Simulation summary

Task: estimate the r2SCAN result for BePbPAs (space group I212121) (remark: doubtful: the gap is so narrow that the bands may be crossed or inverted).
Answer: computed smallest direct gap 0.206 eV

Q: What does HSE06 give for SnPb3F4Br4 (space group Cm) (-1.6% uniaxial strain along [010])?
A: The computed smallest direct gap is 3.330 eV.

Task: estimate the r²SCAN+D3(BJ) result for ordered In₀.₇₅Ga₀.₂₅Se₀.₅S₀.₅ (space group #160) (at 6 gigapascals).
Answer: computed smallest direct gap 1.317 eV

Task: estimate the HSE06 result for ordered NaIn₀.₅Al₀.₅Se₂ (space group #82) (lattice fixed to that of Ag₂InAlSe₄).
Answer: computed smallest direct gap 3.356 eV

Q: What does EV93 give for ordered Li₂S₀.₅Se₀.₅ (space group #166)?
A: The computed smallest direct gap is 4.291 eV.

Task: estimate the HSE06 result for BaRb₂S₄Th (space group #10) (lattice fixed to that of Rb₂BaThSe₄).
Answer: computed smallest direct gap 3.368 eV

Q: What does PBEsol+D3(BJ) give for cinnabar (HgS) (space group #154) ([0001] axis strained uniaxially by -0.75%)?
A: The computed smallest direct gap is 1.386 eV.
Experiment gives unstrained HgS (P3121) a band gap of 2.1 eV (red form).

Q: What does HSE03 give for scheelite LuO₄V?
A: The computed smallest direct gap is 3.843 eV.
Measurements on LuO4V (I41/amd) find a band gap of 3.79 eV (normal-incidence reflectance maximum).